Calculated properties

SnSb₂Te₄ (R3̄m), Lu replacing Sb, site fraction 1/8; TASK; theoretical widest gap near the Fermi level 0.911 eV; theoretical gap between filled and empty levels 0.911 eV
(110) Ag3Au4 surface (Immm), film 11.7 angstroms in thickness; r2SCAN; density of states within about 0.2 eV of the Fermi level 0.278 states/eV per atom
fluorite NpO2; MACE-MPA-0 (machine-learned potential); formation energy -3.32 eV per atom; vs observed: formation enthalpy = -1079 kJ/mol (at 298 K)
IrNiY2 (Fm-3m), zirconium-on-yttrium substitution (Zr_Y), 1 out of 16; r2SCAN; density of states within about 0.4 eV of the Fermi level 0.544 states/eV per atom